formula	symmetry	case	method	remark	computed band-gap energy [eV]	lab value
HgZnTe2	P-4m2	-1.5% biaxial strain in the (110) plane	TPSS	doubtful: the gap is so narrow that the bands may be crossed or inverted	0.1	-
NiMnAsBr	P3m1	-	revPBE	-	0.0	-
InTe	R3m	-	PBE+rVV10L	-	0.2	InTe (tetragonal TlSe-type, I4/mcm): band gap = 0.4 eV (77 K, scanning tunnelling spectroscopy)
Y2GeSiO7	Cm	-	DFT-PBEsol	-	4.5	-
NbBiLi2O6	R-3	2 GPa	DFT-PBE	-	1.4	-
Zr2HfN3	Cmcm	(001)-plane biaxial strain: -1%	DFT-PBEsol	-	0.0	-
B2O3	R-3c	-	HSE06@PBE	-	6.7	B2O3 (amorphous): optical gap = 7.2 eV (UV absorption edge)
δ′-Al3Li	-	under +6.75% shear between [001] and [110]	r2SCAN+D3(BJ)-ATM	-	0.0	-
NbTi3O8	Pmm2	+1.5% biaxial strain in the (100) plane	DFT-r2SCAN	-	0.0	-
SeMoO6	Amm2	-	rev-vdW-DF2	-	0.0	-
h-ScN	-	input structure: wurtzite (B4)	HSEsol	-	1.4	ScN (Fm-3m): band gap = 0.9 eV
Ti3Hf2CN4	R3m	(0001)-plane biaxial strain: -3%	DFT-PBE	-	0.0	-
ZrHf2O6	P-3m1	-	LDA (VWN)	-	3.4	-
ZnMgO2	Pmn21	-	DFT-PBE	-	1.8	Mg0.5Zn0.5O (alloy): band gap = 4.5 eV (film)
Mg6S4TeSe	R3	-	GLLB-SC	-	5.1	-
PtRu5	Pmmn	(001)-plane biaxial strain: -0.75%	DFT-r2SCAN	-	0.0	-
BiOBr	Pnma	+2.25% (001) biaxial strain, out-of-plane dimension fixed	r2SCAN+D4	-	3.2	unstrained BiOBr (P4/nmm): band gap = 2.83 eV (powder, diffuse reflectance)
Pt4SiGe3	Pm	(100)-plane biaxial strain: +1%	DFT-PBEsol	-	0.0	-
WNbSr2O6	P4/m	-	r2SCAN+rVV10	-	0.0	-
CsRbCl2	P4/mmm	-1% biaxial strain in the (001) plane	DFT-r2SCAN	-	5.6	-
low quartz (SiO2)	-	-	GW (G0W0@PBEsol)	-	8.7	band gap = 9.0 eV (quartz, approximate)
CdI2	-	two-dimensional (2D) nanosheet	HSE06@PBE	-	3.4	-
Ru3TiO8	Immm	(001)-plane biaxial strain: +1.6%	LAK	-	0.0	-
antiperovskite Co3SnC	Pm-3m	-2.4% biaxial strain in the (001) plane	DFT (LDA)	-	0.0	-